* wurtzite gallium arsenide (P6_3mc, hexagonal), -1.5% uniaxial strain parallel to [11-20]: DFT-LDA (remark: without LO-TO splitting) highest-frequency Γ mode without LO–TO splitting 279 cm⁻¹ [experiment: GaAs (P63mc): highest zone-centre phonon 267 cm⁻¹ (nanostructure, Raman scattering at room temperature)]